| crystal | space group | functional | result | measured |
|---|---|---|---|---|
| WOF4 | I4 | vdW-DF-cx | cell volume per atom 13 Å3/atom | WOF4 (C2/m): volume = 14.86 Å³/atom (diffraction) |
| CdHgBi2As2 | Pm | PET-OMat-S (machine-learned potential) | GH 10.81 GPa; VRH Young's modulus 29.19 GPa; ν (Hill average) 0.350; polycrystalline longitudinal sound velocity 2.341 km s⁻¹; polycrystalline shear wave velocity 1.125 km s⁻¹; θD^el 123.2 K | - |
| Rb₂CsAsF₆ | R3, #146 | DFT-HSE06 | calculated band gap 6.1 eV | - |
| WN | P63mc | DFT-r2SCAN | calculated band gap 0.0 eV | - |